First-principles data

formula  space group  case  observed  method  atomic volume [Å3/atom]
L21 Co₂SiTi  -  -  -  MS1  11.7
3R graphite (C)  -  -  volume = 8.74 Å³/atom (diffraction)  vdW-DF3-opt1  8.6
Au₄V  I4/mmm  under biaxial strain of -3% in the (001) plane  -  PBEsol  15.9
AlAs₃Ga₃P  P3m1  -  -  r2SCAN  22.1